Computed values

Task: estimate the r2SCAN result for SrZrV2O8 (C2/m).
Answer: linear pressure coefficient of E_g 19.6 meV/GPa, theoretical V(dE_g/dV) -0.93 eV, theoretical direct band gap deformation potential ∂E_g,dir/∂ln V -1.35 eV and inverse volume compressibility 47.5 GPa

Q: What does r2SCAN give for CaInAlS4 (Cmcm)?
A: The linear pressure coefficient of E_g is 31.2 meV/GPa, the theoretical V(dE_g/dV) is -1.74 eV, the theoretical direct band gap deformation potential ∂E_g,dir/∂ln V is -1.74 eV and the inverse volume compressibility is 55.8 GPa.

Task: estimate the r²SCAN+rVV10 result for monoclinic Bi2Se3 (P21/m, monoclinic).
Answer: linear pressure coefficient of E_g -83.2 meV/GPa, theoretical V(dE_g/dV) 2.06 eV, theoretical direct band gap deformation potential ∂E_g,dir/∂ln V 2.74 eV and inverse volume compressibility 24.8 GPa
When Bi2Se3 (R-3m) is measured, the bulk modulus is 32.9 GPa (powder, equation-of-state fit).

Task: estimate the r2SCAN result for Li6OsN4 (P42/nmc).
Answer: linear pressure coefficient of E_g -4.3 meV/GPa, theoretical V(dE_g/dV) 0.37 eV, theoretical direct band gap deformation potential ∂E_g,dir/∂ln V 0.39 eV, normalized volume derivative of the magnetic moment, (V/M)(dM/dV) 0.05 and inverse volume compressibility 86.9 GPa

Task: estimate the r2SCAN result for trigonal LaInTeO6 (P312, trigonal).
Answer: linear pressure coefficient of E_g 41.3 meV/GPa, theoretical V(dE_g/dV) -5.29 eV, theoretical direct band gap deformation potential ∂E_g,dir/∂ln V -5.40 eV and inverse volume compressibility 128 GPa

Task: estimate the r2SCAN result for monoclinic NaSr4Sb3O12 (P21/c, monoclinic).
Answer: linear pressure coefficient of E_g 56.9 meV/GPa, theoretical V(dE_g/dV) -7.07 eV and inverse volume compressibility 124 GPa

Task: estimate the r2SCAN result for β-NaLiSO4 (P31c, trigonal).
Answer: linear pressure coefficient of E_g 85.4 meV/GPa, theoretical V(dE_g/dV) -3.71 eV, theoretical direct band gap deformation potential ∂E_g,dir/∂ln V -3.71 eV and inverse volume compressibility 43.5 GPa

Task: estimate the r²SCAN+U result for tetragonal Sr2MnNbO6 (I4/mmm, tetragonal).
Answer: linear pressure coefficient of E_g -16.7 meV/GPa, theoretical V(dE_g/dV) 2.65 eV, theoretical direct band gap deformation potential ∂E_g,dir/∂ln V 2.19 eV, normalized volume derivative of the magnetic moment, (V/M)(dM/dV) 0.22 and inverse volume compressibility 159 GPa

Q: What does r²SCAN+U give for monoclinic CoAlTeO6 (C2/c, monoclinic)?
A: The linear pressure coefficient of E_g is 16.0 meV/GPa, the theoretical V(dE_g/dV) is -2.95 eV, the theoretical direct band gap deformation potential ∂E_g,dir/∂ln V is -2.95 eV, the normalized volume derivative of the magnetic moment, (V/M)(dM/dV) is -0.04 and the inverse volume compressibility is 184 GPa.

Task: estimate the r²SCAN+rVV10 result for orthorhombic C3H4BrN3O3Pb (Pna21, orthorhombic).
Answer: linear pressure coefficient of E_g -56.4 meV/GPa, theoretical V(dE_g/dV) 1.33 eV, theoretical direct band gap deformation potential ∂E_g,dir/∂ln V 1.35 eV and inverse volume compressibility 23.6 GPa

Q: What does r2SCAN give for NdS2 (P21/c) (remark: 4f levels left out)?
A: The linear pressure coefficient of E_g is -49.7 meV/GPa, the theoretical V(dE_g/dV) is 3.95 eV, the theoretical direct band gap deformation potential ∂E_g,dir/∂ln V is 3.47 eV and the inverse volume compressibility is 79.6 GPa.

Q: What does r2SCAN give for ZnGeO3 (Amm2)?
A: The linear pressure coefficient of E_g is 23.9 meV/GPa, the theoretical V(dE_g/dV) is -2.09 eV, the theoretical direct band gap deformation potential ∂E_g,dir/∂ln V is -2.09 eV and the inverse volume compressibility is 87.5 GPa.

Q: What does r2SCAN give for tetragonal SrTa2O6 (P4/mmm, tetragonal)?
A: The linear pressure coefficient of E_g is 10.5 meV/GPa, the theoretical V(dE_g/dV) is -2.27 eV, the theoretical direct band gap deformation potential ∂E_g,dir/∂ln V is -1.64 eV and the inverse volume compressibility is 217 GPa.

Task: estimate the r2SCAN result for monoclinic CsCaCuH4 (P21/m, monoclinic).
Answer: linear pressure coefficient of E_g 24.1 meV/GPa, theoretical V(dE_g/dV) -0.57 eV, theoretical direct band gap deformation potential ∂E_g,dir/∂ln V -0.60 eV and inverse volume compressibility 23.8 GPa

Task: estimate the r²SCAN+U result for LiMoP2O7 (P21).
Answer: linear pressure coefficient of E_g 62.7 meV/GPa, theoretical V(dE_g/dV) -3.69 eV, theoretical direct band gap deformation potential ∂E_g,dir/∂ln V -3.30 eV, normalized volume derivative of the magnetic moment, (V/M)(dM/dV) 0.01 and inverse volume compressibility 58.8 GPa

Task: estimate the r2SCAN result for SrRu2O6 (P63/mcm).
Answer: linear pressure coefficient of E_g -5.7 meV/GPa, theoretical V(dE_g/dV) 0.55 eV, theoretical direct band gap deformation potential ∂E_g,dir/∂ln V 0.34 eV, normalized volume derivative of the magnetic moment, (V/M)(dM/dV) 0.21 and inverse volume compressibility 96.0 GPa

Task: estimate the r2SCAN result for triclinic ThP4O12 (P-1, triclinic).
Answer: linear pressure coefficient of E_g 84.9 meV/GPa, theoretical V(dE_g/dV) -4.13 eV and inverse volume compressibility 48.7 GPa

Task: estimate the r2SCAN result for rhombohedral CaIn2HfO6 (R3, rhombohedral).
Answer: linear pressure coefficient of E_g 41.8 meV/GPa, theoretical V(dE_g/dV) -6.54 eV, theoretical direct band gap deformation potential ∂E_g,dir/∂ln V -6.38 eV and inverse volume compressibility 157 GPa

Task: estimate the r²SCAN+rVV10 result for tetragonal BaSe2S (P-421m, tetragonal).
Answer: linear pressure coefficient of E_g 15.5 meV/GPa, theoretical V(dE_g/dV) -0.57 eV, theoretical direct band gap deformation potential ∂E_g,dir/∂ln V -1.06 eV and inverse volume compressibility 36.7 GPa

Task: estimate the r²SCAN+U result for monoclinic Y2MgCoO6 (P21/c, monoclinic).
Answer: linear pressure coefficient of E_g -10.6 meV/GPa, theoretical V(dE_g/dV) 1.90 eV, theoretical direct band gap deformation potential ∂E_g,dir/∂ln V 1.90 eV, normalized volume derivative of the magnetic moment, (V/M)(dM/dV) 1.49 and inverse volume compressibility 180 GPa

Task: estimate the r2SCAN result for monoclinic CoRuSb4 (P2/m, monoclinic).
Answer: linear pressure coefficient of E_g -6.1 meV/GPa, theoretical V(dE_g/dV) 0.68 eV, theoretical direct band gap deformation potential ∂E_g,dir/∂ln V 2.10 eV, normalized volume derivative of the magnetic moment, (V/M)(dM/dV) 8.93 and inverse volume compressibility 112 GPa

Task: estimate the r²SCAN+rVV10 result for hexagonal InGaSe3 (P61, hexagonal).
Answer: linear pressure coefficient of E_g 41.6 meV/GPa, theoretical V(dE_g/dV) -1.39 eV, theoretical direct band gap deformation potential ∂E_g,dir/∂ln V -1.39 eV and inverse volume compressibility 33.4 GPa

Task: estimate the r2SCAN result for scheelite-type NaLaMo2O8 (I-4).
Answer: linear pressure coefficient of E_g -1.9 meV/GPa, theoretical V(dE_g/dV) 0.14 eV, theoretical direct band gap deformation potential ∂E_g,dir/∂ln V 0.26 eV and inverse volume compressibility 71.0 GPa

Q: What does r2SCAN give for hexagonal MgMoN2 (P63/mmc, hexagonal)?
A: The linear pressure coefficient of E_g is 9.5 meV/GPa, the theoretical V(dE_g/dV) is -2.49 eV, the theoretical direct band gap deformation potential ∂E_g,dir/∂ln V is -0.48 eV and the inverse volume compressibility is 264 GPa.

Q: What does r2SCAN give for monoclinic Mg2TaN3 (C2/c, monoclinic)?
A: The linear pressure coefficient of E_g is -6.0 meV/GPa, the theoretical V(dE_g/dV) is 0.95 eV, the theoretical direct band gap deformation potential ∂E_g,dir/∂ln V is 0.21 eV and the inverse volume compressibility is 157 GPa.

Q: What does r²SCAN+U give for trigonal Sr3Mn2TiO9 (P-3m1, trigonal)?
A: The linear pressure coefficient of E_g is 30.4 meV/GPa, the theoretical V(dE_g/dV) is -5.73 eV, the theoretical direct band gap deformation potential ∂E_g,dir/∂ln V is -6.03 eV, the normalized volume derivative of the magnetic moment, (V/M)(dM/dV) is 0.47 and the inverse volume compressibility is 188 GPa.

Q: What does r²SCAN+rVV10 give for Sr2AuAs (R-3m)?
A: The linear pressure coefficient of E_g is -113 meV/GPa, the theoretical V(dE_g/dV) is 3.52 eV, the theoretical direct band gap deformation potential ∂E_g,dir/∂ln V is -0.88 eV and the inverse volume compressibility is 31.1 GPa.

Q: What does r²SCAN+rVV10 give for monoclinic Rb2Hg2PdBr8 (C2/m, monoclinic)?
A: The linear pressure coefficient of E_g is -77.3 meV/GPa, the theoretical V(dE_g/dV) is 1.26 eV, the theoretical direct band gap deformation potential ∂E_g,dir/∂ln V is 1.17 eV and the inverse volume compressibility is 16.3 GPa.

Q: What does r²SCAN+rVV10 give for triclinic C8H18Br4Si2 (P-1, triclinic)?
A: The linear pressure coefficient of E_g is -86.4 meV/GPa, the theoretical V(dE_g/dV) is 0.84 eV, the theoretical direct band gap deformation potential ∂E_g,dir/∂ln V is 0.77 eV and the inverse volume compressibility is 9.7 GPa.

Q: What does r²SCAN+U give for Ta2VO6 (P-31m)?
A: The linear pressure coefficient of E_g is -39.6 meV/GPa, the theoretical V(dE_g/dV) is 4.96 eV, the theoretical direct band gap deformation potential ∂E_g,dir/∂ln V is 5.02 eV, the normalized volume derivative of the magnetic moment, (V/M)(dM/dV) is 0.24 and the inverse volume compressibility is 126 GPa.

Q: What does r2SCAN give for orthorhombic Hf3O3N2 (Cmcm, orthorhombic)?
A: The linear pressure coefficient of E_g is 6.6 meV/GPa, the theoretical V(dE_g/dV) is -1.28 eV, the theoretical direct band gap deformation potential ∂E_g,dir/∂ln V is -1.41 eV and the inverse volume compressibility is 194 GPa.

Q: What does r2SCAN give for tetragonal AgCuGa2Se4 (I-4, tetragonal)?
A: The linear pressure coefficient of E_g is 59.8 meV/GPa, the theoretical V(dE_g/dV) is -3.81 eV, the theoretical direct band gap deformation potential ∂E_g,dir/∂ln V is -3.81 eV and the inverse volume compressibility is 63.7 GPa.